trigonal Nb3VP4 (P3m1, No. 156) (on the lattice of Hf3VP4) was studied in DFT-PBEsol, where its lowest optical-branch frequency at the BZ center (negative for an imaginary mode) equals 104.1 cm⁻¹.

Experiment gives SrAl2O4 (P21) at ambient pressure an optical gap of 6.5 eV (onset of fundamental absorption in VUV spectra). Within WC, orthorhombic SrAl2O4 (strontium aluminate) (Pnma, No. 62) (at 5 GPa) is found to have a calculated direct gap Eg,dir of 4.472 eV.

Within MACE-MPA-0 (machine-learned potential), NbCo5 (Cmmm) is found to have a Γ-point frequency of the computational cell's topmost phonon branch of 235.4 cm⁻¹.

Within SevenNet-0 (machine-learned potential), Tl4AsBi3 (P-43m) is found to have a lowest optical-branch frequency at the BZ center (negative for an imaginary mode) of 27.66 cm⁻¹.

orthorhombic Zr4C3N (Cmmm, No. 65) was studied in DFT-PBEsol, where its electron-phonon coupling parameter equals 0.352 and its electron mean free path λ (300 K) equals 11.16 nm.

In the lab, PbV2O6 (Pnma) shows a formation enthalpy of -1842 kJ/mol (room-temperature solution calorimetry). PbV2O6 (C222) was studied in MS2 (remark: doubtful: it includes the strain energy of another functional's geometry), where its E_form equals -2.14 eV/atom.

tetragonal K2SCl4IBr (I4, No. 79) was studied in DFT-PBEsol, where its CBM effective mass equals 0.47 m₀.

rhombohedral Sr2PtPd3 (R-3m, No. 166) (+1.6% biaxial strain in the (10-10) plane, other dimensions held) was studied in DFT-r2SCAN, where its lowest optical-branch frequency at the BZ center (negative for an imaginary mode) equals 76.23 cm⁻¹.